DFT results

Ta9Cu [Cmmm], at 4.5 GPa by r²SCAN => density of states within about 0.2 eV of the Fermi energy 1.163 states/eV per atom
SnB2ZrO6 [R-3, no. 148] by r²SCAN => enthalpy of formation -2.66 eV/atom
Ba4Mg3Zn [P4/mmm] by PET-OMAD-S (machine-learned potential) => GH 10.75 GPa, aggregate Young's modulus Y (VRH) 26.85 GPa, elastic stiffness coefficient c11 25.78 GPa, elastic stiffness coefficient c12 12.35 GPa, elastic stiffness coefficient c13 14.40 GPa, elastic stiffness coefficient c33 26.49 GPa
trigonal Ge2Sb2Te5 by r2SCAN+rVV10 (remark: doubtful: the k-mesh, or the interpolation on it, may be too coarse) => density of states within about 0.2 eV of the Fermi energy 0.100 states/eV per atom
RhCoMo4 [F-43m, no. 216], same cell size and shape as Cr4CoRh by HSE => density of states within about 0.2 eV of the Fermi energy 0.454 states/eV per atom
zincblende TiC [F-43m, no. 216] by PET-MAD-S 1.6 (machine-learned potential) => Debye temperature from elastic constants 484.1 K; vs measured: TiC (Fm-3m): Debye temperature 935 K (single crystal, 295 K, from elastic constants, ultrasonic coherent pulse/cw velocities along [110])
Mo4Co3AlNb8 [Pm-3m, no. 221] by TPSS => calculated bandgap 0.00 eV
Zr2Mo2CN3 [Imm2], +1% uniaxial strain along [010] by r²SCAN => average volume per atom 11.5 Å^3/atom
Ga2Ca3O6 [I4/mmm, no. 139] by evGW0@r2SCAN (remark: doubtful: the differences between the cells may be largely numerical noise or rounding) => calculated bandgap 3.65 eV
Pb4SSe2Te [F222], +3% biaxial strain in the (110) plane by MS1 (remark: doubtful: the gap is so narrow that the bands may be crossed or inverted) => calculated minimum direct band gap 0.302 eV
In2NaAgSe4 [I-42m, no. 121] by GGA-PBEsol => enthalpy of formation -0.54 eV/atom
NiAs-type AlAs [P63/mmc] by GGA-PBEsol => bulk modulus B 91 GPa; vs measured: bulk modulus 73 GPa (NiAs type, high-pressure phase, extrapolated to zero pressure, EDXD)